First-principles data

crystal	symmetry	system	expt.	method	mean atomic volume [Å3/atom]
CAsF5N2OS2	P21/c	-	volume = 14.87 Å³/atom (diffraction)	rVV10	14.2
GaAl2Sb3	P3m1	ordered P3m1 structure with 33% unlike-atom pairs	-	GGA-PBEsol	28.9
ScInAl2N4	Cmmm	at 1.5 GPa	-	r²SCAN	10.3
YMn3Al9	C2/m	-	-	GGA-PBEsol	14.8
La4As2SSe2	C2/m	uniaxial strain ∥ [010]: -2%	-	CHGNet 0.3.0 (machine-learned potential)	29.5
CdZn4SeTe4	Imm2	-	-	r2SCAN+rVV10	28.1
CSe2	R-3c	-	-	MACE-MPA-0+D3(BJ) (machine-learned potential)	28.6
laitakarite (Bi4Se3)	R-3m	-	volume = 30.08 Å³/atom (diffraction)	HSE06+D3(BJ)	28.7